First-principles data

PET-OMat-S (machine-learned potential) predicts that Ti2Ru3Al (P4/mmm) (remark: without LO-TO splitting) has a top optical phonon of 354 cm⁻¹. Experiment gives NaNbO3 (orthorhombic perovskite, Pbcm) a formation enthalpy of -1299 kJ/mol, or -2.692 eV/atom (powder, 298 K, oxide melt solution calorimetry with thermochemical cycle). SOGGA11 gives ilmenite-type NaNbO3 (R-3) an energy of formation of -2.33 eV per atom. r2SCAN+SOC gives WNb2C3 (Cm) an energy of formation of -0.22 eV per atom. r2SCAN+D3(BJ) gives YScS3 (C2/m) an energy of formation of -2.31 eV per atom. PBEsol predicts that Sr2Sn (Fm-3m) has a hole mass (harmonic mean over directions) of 0.445 m_e, a shear modulus (Hill average) of 16.29 GPa, a Young's modulus (Hill average) of 40.69 GPa, an elastic constant C11 of 55.09 GPa and an elastic constant C12 of 12.91 GPa. As measured, Sr2SnS4 (Ama2) has a volume of 26.61 Å³/atom (diffraction). r2SCAN+SOC predicts that Sr2SnS4 (Ama2) has a volume of 27.3 Å³ per atom. PET-OMat-S (machine-learned potential) predicts that Mg2BiAsP2 (P1) has a bulk modulus of 36 GPa. HSE06 predicts that BaLa2Se3 (P-3m1) (+2.4% shear deformation between [11-20] and [0001]) has a density of states within about 0.2 eV of the Fermi level of 0.313 states/eV per atom, an energy relative to the unstrained cell of 2.581 meV/atom and a shear stress of 1.134 GPa. PBEsol predicts that Ag2InGaSe2Te2 (C2) has an energy of formation of -0.29 eV per atom. LDA predicts that Rb2Sb2STe2Se (P1) has a computed band gap of 1.13 eV. mTASK predicts that B3N2P (C222) (at a pressure of 1.5 GPa) has a computed smallest direct gap of 1.936 eV. rVV10 gives CaFe2Si2 (Fmmm) a net moment of 0.32 μB per atom. r2SCAN gives YB2C2 (P4/mbm) (on the lattice of LaB2C2) a mean distance to the nearest neighbour of 1.793 Å and a mean distance from the Y site to its 16 nearest neighbours of 2.868 Å. HSE06 predicts that K2SnBrI3 (Immm) has a computed smallest direct gap of 1.239 eV. r2SCAN predicts that Mg2CdZnS4 (P-42m) (remark: without LO-TO splitting) has a top optical phonon of 348 cm⁻¹. PBEsol gives Rb3K3Te2SSe3 (R3) (remark: doubtful) a static permittivity of 6.9. HSE06 predicts that LuZnAl (Imma) (remark: doubtful: it includes the strain energy of another functional's geometry) has an energy of formation of -0.43 eV per atom. PET-OMAD-S (machine-learned potential) gives Hf4CN (Cmmm) (remark: without LO-TO splitting) a top optical phonon of 623 cm⁻¹. HSE06 gives rutile VO2 (P42/mnm) (at a pressure of 4.5 GPa) a net moment of 0.33 μB per atom. r2SCAN predicts that BaSrMgWO6 (F-43m) (at 5 GPa) has a lattice constant a of 7.935 Å, a density of 7.033 g/cm³, a mean distance to the nearest neighbour of 2.110 Å, a shortest distance from Mg to its first shell of neighbours of 2.047 Å, a longest distance from Mg to its first shell of neighbours of 2.047 Å and a change in volume of -3.215 %. PBEsol gives Cu2Au2SnPbO4 (C2) a lowest optical phonon at the zone centre (negative if imaginary) of 26.65 cm⁻¹. HSE06 gives LuOH (R-3m) a volume of 11.8 Å³ per atom. PBEsol predicts that CsF2 (I4/mmm) has a volume of 20.4 Å³ per atom. PBEsol gives Na3TiF7 (R3m) a static permittivity of 12.0. PBEsol gives Ti2Fe3P2 (R3m) a lowest optical phonon at the zone centre (negative if imaginary) of 190.9 cm⁻¹. r2SCAN gives LuCu4In (F-43m) (+2.4% isotropic strain within the (001) plane) a density of states within about 0.2 eV of the Fermi level of 0.105 states/eV per atom, an energy relative to the unstrained cell of 10.09 meV/atom and a mean in-plane stress, positive in tension of 4.342 GPa. PET-MAD-S 1.6 (machine-learned potential) predicts that Mg5STe4 (R3m) has a volume of 31.3 Å³ per atom. PET-OMAD-S+D3(BJ) (machine-learned potential) gives Sr4Br7Cl (Pm) a transverse speed of sound in a polycrystal of 1.597 km/s and an elastic Debye temperature of 168.4 K. M06-SX gives CaAuGe (P-6m2) a computed band gap of 0.00 eV. r2SCAN predicts that Pd2Cd5Ag (Cmmm) has a volume of 18.1 Å³ per atom. In experiments on ZrCr2 (Fd-3m), the volume is 15.65 Å³/atom (diffraction). MACE-MPA-0 (machine-learned potential) gives C15 ZrCr2 a volume of 15.4 Å³ per atom. LDA predicts that TiAl (P-6m2) has a volume of 15.8 Å³ per atom.